DFT results

formula	space group	case	functional	remark	result	experimental value
Ga3AlN3P	Cm	-	PET-MAD-S 1.6 (machine-learned potential)	-	volume 13 Å³ per atom	-
Na₂H₈AsPO₁₀	Pm	-	GGA-PBEsol	-	electron effective mass 0.67 electron masses	-
Zr₃HfN₄	P1̄	neutral vacant N site (Va_{N}) (next to 1 Hf and 5 Zr), supercell size: 32 atoms, reference: pure elements	GGA-PBEsol	-	formation energy 3.5 eV	-
MoWSi₄ (100)	C2/m	8.1 Å thin film	GGA-PBEsol	-	mean distance to the nearest neighbour 2.547 Å; distance between the film's outermost nuclei 6.187 Å; shortest distance between two atoms 2.515 Å	-
TiMgN₂	Pnma	substitutional vanadium impurity at the Ti site, doped with 12.5% vanadium	r²SCAN	-	lattice constant a 6.053 Å; lattice constant b 4.257 Å; lattice constant c 7.066 Å; mean distance from the doped site to its 5 nearest neighbours 1.999 Å; change in volume per atom -0.512 %	-
AlGaN₂ (112̄0)	P3m1	7.9 Å thin film	GGA-PBE	-	surface energy 1.9 J/m²	-
pseudobrookite Ti₂MgO₅	-	-	GGA-PBEsol	-	lattice constant a 3.728 Å; lattice constant b 9.715 Å; lattice constant c 9.991 Å; density 3.671 g/cm³; mean distance to the nearest neighbour 1.887 Å; shortest distance between two atoms 1.806 Å	a = 3.745, b = 9.749, c = 9.991 Å (powder XRD, on the paper's own axes), density 3.66 g/cm³ (theoretical full density)
In2SeS	P3m1	sheet, 1 layer	PBE+D3(BJ)	doubtful	electron affinity 4.6 eV	-
alpha-quartz GeO₂	-	-	GGA-PBE	-	formation energy -1.6 eV per atom	formation enthalpy -557.82 kJ/mol (hexagonal, 298 K)
AgK₂As	Cmcm	-	GGA-PBEsol	-	bulk modulus 23 GPa	-
InGaO3	R32	-	GGA-PBE	-	lattice constant a 5.345 Å; lattice constant c 14.12 Å; density 6.631 g/cm³; mean distance to the nearest neighbour 2.057 Å; mean distance from Ga to its 6 nearest neighbours 2.055 Å	-
epsilon-InSe	-	sheet, 2 ML	PBE+D3(BJ)	-	cleavage energy 0.3 J/m²	-
Mo₃TeSe₅	-	sheet	Stillinger-Weber (force field)	doubtful: the cell and its end members may not have kept one structure	energy of mixing from MoTe2 and MoSe2 as such sheets 9.800 meV/atom	-
Zr₃CN₂	P3̄m1	substitutional Ta impurity at the Zr site (Ta_{Zr}) (next to 6 N), doped with 16.7% tantalum	GGA-PBE	-	lattice constant a 3.254 Å; lattice constant c 7.937 Å; mean distance from the doped site to its 6 nearest neighbours 2.222 Å; change in volume per atom -2.047 %	-
LuRu2Si2	I4/mmm	neutral Ru-on-Lu antisite, 25-atom cell	GGA-PBE	-	density of states within about 0.4 eV of the Fermi level 0.522 states/eV per atom	-
W₄SeTe₇	Pm	neutral antisite Se on the Te sublattice (Se_{Te}) (site 4 of 7), supercell size: 24 atoms, reference: pure elements	PET-MAD-S 1.6 (machine-learned potential)	doubtful: it includes the strain energy of another functional's geometry	formation energy -0.8 eV	-
Ag	Fm-3m	neutral Ag vacancy, 27-atom cell, from the pure elements	MACE-MPA-0 (machine-learned potential)	-	formation energy 0.8 eV	Ag (Fm-3m): vacancy formation energy 1.09 eV (single vacancy, bulk and X-ray expansion)
PdSeO3	P21/m	sheet, 2 layers	optB88-vdW	-	electron affinity 4.3 eV	-
AlV₂C MAX phase (112̄0)	-	5.8 Å thin film	GGA-PBEsol	-	surface energy 3.1 J/m²	-
GePbCSn	R3m	-	PW91+SOC	-	density of states within about 0.2 eV of the Fermi level 0.193 states/eV per atom	-
Ni₂GeSi	-	(001) film, about 12 Å thick, orientation given in the ordered crystal's axes, with tin in place of the outermost germanium	GGA-PBE	-	work function 4.3 eV	-
GeSi₅N₈	Pm	substitutional C impurity at the N site (C_{N}) (site 1 of 8), 1 of 24 replaced	HSE06@PBE	-	calculated widest gap near the Fermi level 2.662 eV; calculated gap between filled and empty levels 2.295 eV; net spin moment of the cell 1 μB; largest spin moment on one atom 0.225 μB	-
PtHfSe₄	P3̄m1	substitutional La impurity at the Pt site (La_{Pt}), 1 of 4 replaced	PBE+D3(BJ)	-	substitution energy -1.9 eV	-
ThGeTe	I4/mmm	substitutional Sn impurity at the Ge site (Sn_{Ge}), doped with 25% tin	r²SCAN	-	lattice constant a 4.269 Å; lattice constant c 18.46 Å; mean distance from the doped site to its 8 nearest neighbours 3.108 Å; change in volume per atom 2.160 %	-
Ti2WMoSi4	Pmm2	Sc substituting for Ti (next to 4 Mo, 6 Si and 2 Ti), 1 in 8	PET-OMat-S (machine-learned potential)	-	substitution energy 0.4 eV	-
delafossite CuScO2	R-3m	(10-10) surface, 5.5 Å film	GGA-PBE	-	calculated band gap 0.8 eV	bulk CuScO2 (3-layer polytype, R-3m): optical gap 3.88 eV (powder, UV-vis absorption spectra)
MoW₂Si₆ (110)	I4/mmm	4.5 Å thin film	PET-OMat-S (machine-learned potential)	-	surface energy 2.1 J/m²	-
Ge₂Sb₂Te₅ (010)	Cm	9.0 Å thin film	WC	doubtful: it includes the strain energy of another functional's geometry	surface energy 0.3 J/m²	-
NiCo₂Si₆ (101̄0)	P3̄m1	9.8 Å thin film	PET-OMat-S (machine-learned potential)	-	surface energy 1.7 J/m²	-
FeMnGe₄	I422	-	MACE-MPA-0 (machine-learned potential)	-	lowest optical phonon at the zone centre (negative if imaginary) 107.0 cm⁻¹	-
Ti₃O₅	-	(001) film, thickness of about 10 Å, with substitution of the outermost Ti by Hf	GGA-PBEsol	-	work function 2.6 eV	-
Ga₃PAsSb	Cm	-	r2SCAN+D3(BJ)	-	electron effective mass 0.05 electron masses	-